Crystal; Space group; System; Theory; Remark; Result; measured
SbGa3Se4Te2; Cm, #8; -; optB88-vdW; -; calculated band-gap energy 0.69 eV; -
C16H48Ge4Tl2P2; P-1, #2; -; r2SCAN+D3(BJ); doubtful: the cell isn't fully relaxed; electron band mass 0.56 m₀; -
Rb2InBiBr6; Fm-3m; -; M06-2X; -; "calculated Eg^dir 3.159 eV; median optical excitation energy 6.669 eV"; -
Hf-Au compound Hf3Au5; P4/mmm, #123; -; DFT-r2SCAN; -; ΔHf -0.58 eV atom⁻¹; -
Lu6Al2O (lutetium aluminum oxide); Fm-3m, #225; -; MACE-MPA-0 (machine-learned potential); -; volume per atom 22.6 A^3/atom; -
Ta-Pt compound Ta4Pt3; P6/mmm, #191; -; EAM (force field); without LO-TO splitting; highest-frequency Γ mode without LO–TO splitting 209 cm⁻¹; -
Mn-Fe-Co-Pt compound MnFeCo20Pt2; Amm2, #38; -; BEEF-vdW; -; total magnetic moment per atom 1.57 μB per atom; -
GaAlPSb; Pmc21; -; WC; doubtful: the gap is so narrow that the bands may be inverted; electron band mass 0.12 m₀; -
Cd3ZnSe4 (cadmium zinc selenide); P-43m, #215; -; DD-r2SCANH; -; calculated band-gap energy 1.85 eV; -
Ta5Sb (tantalum antimonide); P2/m, #10; -; SevenNet-l3i5 (machine-learned potential); "doubtful: it relaxed to a cell whose proportions differ from the given one's by over 8%; without LO-TO splitting"; highest-frequency Γ mode without LO–TO splitting 163 cm⁻¹; -
Zn-Ta-Ni compound ZnTaNi2; P4/mmm, #123; -; DFT-r2SCAN; doubtful; Fermi velocity averaged over the Fermi surface 4.173 10⁵ m/s; -
Mg4Se2STe; I-42m, #121; -; PET-OMat-S (machine-learned potential); -; "elastic constant C44 21.37 GPa; isotropic Poisson ratio (VRH) 0.351; longitudinal sound velocity vl (polycrystalline) 4.589 km s⁻¹; polycrystalline shear wave velocity 2.199 km s⁻¹; Debye temperature (elastic) 243.6 K"; -
Pd-Cu-Ag compound Pd4CuAg; C2/m, #12; -; DFT-r2SCAN; -; average nearest-neighbor distance at the 12-coordinate Ag site 2.772 Å; -
Pb2In2S3Po2; P-3m1, #164; (0001) biaxial strain, ε = +0.8%; BEEF-vdW; -; volume per atom 30.7 A^3/atom; -
In3BN2As2; Pmm2, #25; -; PET-MAD-S 1.6 (machine-learned potential); without LO-TO splitting; highest-frequency Γ mode without LO–TO splitting 662 cm⁻¹; -
MgCu2SiSSe3; Cm, #8; -; DFT-PBEsol; -; "polycrystalline shear wave velocity 2.380 km s⁻¹; Debye temperature (elastic) 289.9 K"; -
C48H20Cl4; P-1, #2; at 4 GPa; rVV10; doubtful: the cell isn't fully relaxed; volume per atom 8.8 A^3/atom; C48H20Cl4 (P-1) at ambient pressure: volume = 10.75 Å³/atom (200 K, diffraction)
K2NaSnOF5; I4mm, #107; -; DFT-HSE06; -; calculated band-gap energy 4.65 eV; -
Zr-Ir-Ga compound ZrIrGa5; P4/mmm, #123; (001) biaxial strain, ε = +1%; DFT-r2SCAN; -; "lattice constant a 4.264 Å; c 6.630 Å; ρ 8.707 g/cc; mean nearest-neighbour (NN) spacing 2.633 Å; minimum distance from Ir to its nearest neighbors 2.529 Å; longest Ir bond length in the first coordination shell 2.529 Å"; -
In3TlAl2Sb6 (indium thallium aluminum antimonide); Pmm2, #25; -; DFT-PBEsol; -; ΔHf -0.04 eV atom⁻¹; -
W-Rh-Ni compound WRhNi2; I4/mmm, #139; -1.5% (100) biaxial strain, out-of-plane dimension fixed; DFT-HSE06; -; calculated band-gap energy 0.00 eV; -
GaAsAl4N2P4; Cm, #8; -; DFT-PBEsol; -; "harmonic mean of the directional hole effective masses 0.889 m₀; G_VRH 43.56 GPa; Hill-averaged Young's modulus 112.5 GPa; isotropic Poisson ratio (VRH) 0.291; longitudinal sound velocity vl (polycrystalline) 6.735 km s⁻¹"; -
C22H2F10O2S3; P-1; -; rVV10; -; ΔHf -0.53 eV atom⁻¹; -
W-Rh-Al compound WRh2Al; P4/mmm, #123; -; DFT-PBEsol; -; volume per atom 13.9 A^3/atom; -
K4Ag3AuZr2S8; C2; -; PBE0-1/3; -; calculated band-gap energy 3.89 eV; -
Ni-Sn-Bi compound Ni3Sn2Bi; Cmcm, #63; -; BEEF-vdW; -; ΔHf -0.14 eV atom⁻¹; -
Be4MgTe5; I-4m2; -; GFN1-xTB (tight binding); -; minimum optical phonon frequency ω_min at the Γ point (imaginary modes negative) 63.02 cm⁻¹; -
Sr2VO4 (strontium vanadium oxide); I4/mmm, #139; at the lattice parameters of Sr2SiO4; DFT-r2SCAN; -; "DOS near EF (about ±0.2 eV) 0.255 states/eV per atom; spin polarization near the Fermi level 88.48 %; highest spin moment of any atom 0.950 Bohr magnetons"; -
CuAlW2O8 (copper aluminum tungsten oxide); P-3m1, #164; -; DFT-HSE06; -; volume per atom 13.3 A^3/atom; -
Sr2MgSe3 (strontium magnesium selenide); Immm, #71; -; WC; -; electron band mass 0.18 m₀; -
ZnSnN2 (zinc tin nitride); P21/c, #14; -; SevenNet-0+D3(BJ) (machine-learned potential); -; bulk elastic modulus 130 GPa; -
CaRuO4 (calcium ruthenium oxide); I41/amd, #141; -; DFT (LDA); -; calculated Eg^dir 0.351 eV; -